Simulation summary

DFT (PBEsol) run on MoVTaO8 [Cm, monoclinic], +1% uniaxial strain along [001] finished: calculated smallest valence-to-conduction band gap at the same k-point = 1.509 eV
DFT (r2SCAN) run on anti-K2NiF4-type Ca4Sb2O finished: calculated smallest valence-to-conduction band gap at the same k-point = 1.546 eV
DFT (r2SCAN) run on HfSnS4 [P-3m1], +0.8% uniaxial strain along [11-20] finished: calculated smallest valence-to-conduction band gap at the same k-point = 2.054 eV
DFT (PBEsol) run on CsScCl4 [P42/nmc], +2% biaxial strain in the (001) plane finished: calculated smallest valence-to-conduction band gap at the same k-point = 4.588 eV
PBE+D4 run on In4TeSeS2 [R3m] finished: calculated smallest valence-to-conduction band gap at the same k-point = 0.203 eV
AM05 run on Ti2YKO6 [P4/mmm, tetragonal] finished: calculated smallest valence-to-conduction band gap at the same k-point = 2.002 eV
HSE06@PBE run on RbAsF6 [R-3, rhombohedral], -0.8% uniaxial strain along [0001] finished: calculated smallest valence-to-conduction band gap at the same k-point = 7.666 eV
LAK run on SiP, sheet, +1% biaxial strain in its plane finished: calculated smallest valence-to-conduction band gap at the same k-point = 2.205 eV
HSE06@PBE run on ZnCdLi2F6 [R3, rhombohedral], +2.4% uniaxial strain along [11-20] finished: calculated smallest valence-to-conduction band gap at the same k-point = 6.247 eV
DFT-LDA run on TiHfPb2O6 [I4/m, tetragonal], +1.6% biaxial strain in the (001) plane finished: calculated smallest valence-to-conduction band gap at the same k-point = 2.263 eV
GW (G0W0 from PBE) run on Ga2PAs [P3m1], -2% biaxial strain in the (10-10) plane finished: calculated smallest valence-to-conduction band gap at the same k-point = 1.383 eV [measured: GaP0.5As0.5 (alloy, F-43m): smallest direct gap = 2.04 eV (polycrystal, 1e+17 carriers per cm³, 300 K, electroreflectance)]
GW (G0W0 from PBE) run on Li3OBr [Pm-3m, cubic], on the lattice of Li3OCl finished: calculated smallest valence-to-conduction band gap at the same k-point = 6.471 eV
HSE06@PBE run on HgZn3Se2Te2 [Pmm2], -1% biaxial strain in the (001) plane finished: calculated smallest valence-to-conduction band gap at the same k-point = 1.076 eV
PBE0 run on rock-salt RbCl finished: calculated smallest valence-to-conduction band gap at the same k-point = 6.860 eV [measured: band gap = 8.3 eV]
mBJ run on K2NiF4-type SnSr2O4 [I4/mmm, tetragonal] finished: calculated smallest valence-to-conduction band gap at the same k-point = 4.793 eV [measured: SnSr2O4 (Cmce): optical gap = 4.6 eV (roughly, at an unstated temperature, by optical absorption)]
GW (G0W0 from PBEsol) run on ZnMgO2 [R-3m, rhombohedral], -3% biaxial strain in the (0001) plane finished: calculated smallest valence-to-conduction band gap at the same k-point = 5.219 eV [measured: ZnMgO2 (alloy, P63mc): band gap = 4.5 eV (film)]
DFT (PBEsol) run on Zn2Hg2SnS5 [Imm2, orthorhombic] finished: calculated smallest valence-to-conduction band gap at the same k-point = 1.108 eV
PBE+D3(BJ) run on InGa3Se2S2 [P3m1], at 3 GPa finished: calculated smallest valence-to-conduction band gap at the same k-point = 1.040 eV
GW (G0W0 from PBEsol) run on altaite (PbTe), -0.5% biaxial strain in the (001) plane finished: calculated smallest valence-to-conduction band gap at the same k-point = 1.033 eV [measured: unstrained PbTe (rocksalt, Fm-3m): smallest direct gap = 0.32 eV (300 K, direct)]
GLLB-SC run on TiO2 [P6222, hexagonal] finished: calculated smallest valence-to-conduction band gap at the same k-point = 5.949 eV [measured: TiO2 (anatase, I41/amd): smallest direct gap = 3.5 eV]
hybrid DFT (HSE06) run on Zn4MgO5 [R-3m, rhombohedral], -1.5% biaxial strain in the (0001) plane finished: calculated smallest valence-to-conduction band gap at the same k-point = 3.246 eV [measured: Zn0.8Mg0.2O (alloy, Fm-3m): smallest direct gap = 4.73 eV (film, abstract says band gap)]
hybrid DFT (HSE06) run on BiAgCl4 [C2/m, monoclinic] finished: calculated smallest valence-to-conduction band gap at the same k-point = 2.906 eV
HSE06@PBE run on LaSO [Cmce, orthorhombic], -1.5% biaxial strain in the (001) plane finished: calculated smallest valence-to-conduction band gap at the same k-point = 3.172 eV
HSE06@PBE run on NbAlPb2O6 [P4/mmm, tetragonal], +1.5% biaxial strain in the (001) plane finished: calculated smallest valence-to-conduction band gap at the same k-point = 2.209 eV
hybrid DFT (HSE06) run on cubic AlLaO3 [Pm-3m, cubic] finished: calculated smallest valence-to-conduction band gap at the same k-point = 5.018 eV [measured: AlLaO3 (R-3c): band gap = 5.6 eV (single crystal, optical measurement)]
rSCAN run on Ba2ZrSnO6 [P4/mmm], -0.5% uniaxial strain along [100] finished: calculated smallest valence-to-conduction band gap at the same k-point = 3.291 eV [measured: unstrained BaZr0.5Sn0.5O3 (alloy, Pm-3m): band gap = 4.2 eV (UV-vis diffuse reflectance at room temperature)]
RPBE run on zinc-blende GaN [F-43m], +0.5% uniaxial strain along [111] finished: calculated smallest valence-to-conduction band gap at the same k-point = 1.784 eV [measured: unstrained GaN (zinc-blende, F-43m): band gap = 3.27 eV (approximate value)]
HSE06@PBE run on MoSSe, ultrathin sheet finished: calculated smallest valence-to-conduction band gap at the same k-point = 2.260 eV
DFT (PBE) run on Sn2SSe, ultrathin sheet finished: calculated smallest valence-to-conduction band gap at the same k-point = 1.294 eV
PBE0@PBE run on SnAl2SrO6 [I-42m, tetragonal], at 6 GPa finished: calculated smallest valence-to-conduction band gap at the same k-point = 3.233 eV
GW (G0W0 from PBE) run on InCsP2S6 [Imm2, orthorhombic] finished: calculated smallest valence-to-conduction band gap at the same k-point = 3.025 eV
r2SCAN+rVV10 run on HfZr3O8 [P-42m] finished: calculated smallest valence-to-conduction band gap at the same k-point = 4.754 eV